{"compound": "NaHS", "space_group": "P21/m, #11", "system": "(010) surface, 9.0 Å film", "method": "r²SCAN", "valence band maximum below the vacuum level [eV]": 5.67}
{"compound": "BaSrTiSnO6", "space_group": "F-43m, #216", "method": "SevenNet-l3i5 (machine-learned potential)", "polycrystalline shear modulus in the Voigt-Reuss-Hill approximation [GPa]": 89.84, "Young's modulus E in the Hill approximation [GPa]": 225.2, "highest phonon frequency at q = 0 for the cell used in the calculation [1/cm]": 767.9, "isotropic Poisson ratio (VRH)": 0.253, "longitudinal sound speed in the polycrystalline material [km/s]": 6.731, "aggregate shear-wave velocity V_S [km/s]": 3.869}
{"compound": "LiGe2N3", "space_group": "Cmc21, #36", "system": "neutral V_{N} defect (3-fold site), 36-atom cell, from the pure elements", "method": "r²SCAN", "ΔE_f [eV]": 3.34}
{"compound": "CuPt-ordered InAlP2", "system": "(11-20) surface, 10.0 Å film", "method": "GGA-PBE", "electron affinity χ [eV]": 4.36}
{"compound": "Hf2TiCN2", "space_group": "Imm2, #44", "system": "(010) surface, 11.3 Å film", "method": "r²SCAN", "surface energy σ [J/m²]": 1.69}
{"compound": "In2Al3As5", "space_group": "R3m, #160", "method": "GGA-PBEsol", "calculated lowest direct bandgap [eV]": 0.666}
{"compound": "Ba2N", "space_group": "R-3m, #166", "system": "(11-20) surface, 10.1 Å film", "method": "PET-OMAD-S (machine-learned potential)", "surface energy σ [J/m²]": 0.25}
{"compound": "EuB6", "space_group": "Pm-3m, #221", "system": "Sr_{Eu} defect, 1 in 4", "method": "r²SCAN", "density of states within about 0.4 eV of the Fermi energy [states/eV per atom]": 0.543, "spin polarization near the Fermi level [%]": 92.84, "total spin magnetic moment of the cell [Bohr magnetons]": 20.52, "highest spin moment of any atom [Bohr magnetons]": 6.427}
{"compound": "ZrTe2", "space_group": "P-3m1", "system": "neutral Te vacancy, under +1% of biaxial strain in the (0001) plane, 27-atom cell", "method": "PBE+D3(BJ)", "average outward displacement of the defect's nearest neighbors [Å]": 0.278, "maximum atomic displacement in the host lattice [Å]": 0.284}
{"compound": "K5Ba2Sb3", "space_group": "I4/mmm", "method": "GGA-PBEsol", "second-order elastic constant C44 [GPa]": 8.74, "highest phonon frequency at q = 0 for the cell used in the calculation [1/cm]": 128.8}
{"compound": "Zn3CdTeSe2S", "space_group": "Cm", "method": "PBE+D3", "remark": "doubtful: it includes the strain energy of another functional's geometry", "E_f [eV per atom]": -0.62}
{"compound": "Mo2Au", "space_group": "P-3m1", "method": "GGA-PBE", "remark": "doubtful: the cell and its end members may not have kept one structure", "mixing enthalpy (reference states: Mo and Au, both in space group Im-3m) [meV per atom]": 434.6}
{"compound": "WVN2", "space_group": "P63/mmc, #194", "method": "GGA-PBE", "unit-cell edge length a [Å]": 2.799, "c-axis lattice parameter [Å]": 11.14}
{"compound": "Ti2CSi", "space_group": "Pmm2, #25", "system": "neutral V_{Si} defect, under +0.8% of biaxial strain in the (001) plane (on the ordered crystal's own axes), 32-atom cell", "method": "GGA-PBE", "density of states within about 0.4 eV of the Fermi energy [states/eV per atom]": 0.693}
{"compound": "demicheleite-(I) (BiSI)", "space_group": "Pnma, #62", "system": "Se_{S} defect, 1 in 8", "method": "MACE-MPA-0 (machine-learned potential)", "remark": "doubtful: it includes the strain energy of another functional's geometry", "substitution energy E_sub [eV]": -0.02}
{"compound": "B2 PtAl", "method": "WC", "calculated band gap E_g [eV]": 0.00, "lab value": "PtAl (P213): band gap 0 eV (a metal, no gap)"}
{"compound": "Al2GeSiO7", "space_group": "Cm, #8", "system": "(010) surface, 11.8 Å film", "method": "PBE0@PBE", "calculated band gap E_g [eV]": 5.59}
{"compound": "GeSn4SiN8", "space_group": "Pm, #6", "method": "HSE06@PBE", "calculated band gap E_g [eV]": 2.10}
{"compound": "MnP-type NiSi", "space_group": "Pnma", "system": "(001) surface, 11.0 Å film", "method": "vdW-DF-cx", "work function φ [eV]": 4.55, "lab value": "NiSi (Pnma): work function 4.82 eV"}
{"compound": "Si3Ge3N8", "space_group": "Pm", "system": "neutral N vacancy (site 7 of 8), 28-atom cell", "method": "GGA-PBE", "remark": "doubtful", "total spin magnetic moment of the cell [Bohr magnetons]": 0.333, "highest spin moment of any atom [Bohr magnetons]": 0.032}
{"compound": "Al4AsPSb2", "space_group": "P-42m, #111", "method": "GGA-PBEsol", "volume per atom [A^3/atom]": 25.3}
{"compound": "Ti3Mo3C4Si2", "space_group": "P3m1", "system": "Hf substituting for Mo (site 2 of 3), 16.7% Hf", "method": "GGA-PBE", "density of states within about 0.4 eV of the Fermi energy [states/eV per atom]": 0.447}
{"compound": "SnGeSi2O8", "space_group": "Cmm2, #35", "method": "HSE06@PBE", "calculated width of the largest electronic gap close to E_F [eV]": 4.361, "calculated electronic gap between occupied and empty levels [eV]": 4.361}
{"compound": "InGaAl2N4", "space_group": "I-4, #82", "system": "(100) surface, 4.6 Å film", "method": "GGA-PBE", "calculated band gap E_g [eV]": 0.55}
{"compound": "Ti2VN3", "space_group": "I4/mmm, #139", "system": "Fe_{V} defect, 1 in 5", "method": "PET-OMat-S (machine-learned potential)", "substitution energy E_sub [eV]": 2.01}
{"compound": "Si", "system": "(111) surface, 6.3 Å film, hydrogen-capped", "method": "r²SCAN", "electron affinity χ [eV]": 3.43}
{"compound": "MnBi2Te4", "space_group": "R-3m, #166", "system": "I_{Te} defect (next to 3 Mn), 1 in 16", "method": "PBE+D3(BJ)", "remark": "doubtful: the moment doesn't fit the electron count, so bands are partly filled on this k-mesh", "total spin magnetic moment of the cell [Bohr magnetons]": 19.52, "highest spin moment of any atom [Bohr magnetons]": 4.101}
{"compound": "CdZn2Se3", "space_group": "P63mc", "method": "GGA-PBEsol", "calculated width of the largest electronic gap close to E_F [eV]": 0.766, "calculated electronic gap between occupied and empty levels [eV]": 0.766}
{"compound": "YNbO4", "space_group": "P21", "system": "(100) surface, 15.3 Å film", "method": "GGA-PBEsol", "surface energy σ [J/m²]": 1.05}
{"compound": "HfZrS4", "space_group": "P2/m, #10", "system": "2D form, 2 layers", "method": "PBE+D3(BJ)", "average nearest-neighbor distance ⟨d_NN⟩ [Å]": 2.545, "thickness between the outermost atoms [Å]": 8.688, "mean interlayer distance [Å]": 5.768}
{"compound": "NbAs", "space_group": "I41md", "system": "(110) surface, 4.9 Å film", "method": "LDA", "remark": "doubtful: it includes the strain energy of another functional's geometry", "surface energy σ [J/m²]": 1.92}
{"compound": "ilmenite-type ZnTiO3", "space_group": "R-3, #148", "system": "(0001) surface, 4.6 Å film", "method": "LDA", "remark": "doubtful: it includes the strain energy of another functional's geometry", "surface energy σ [J/m²]": 1.05}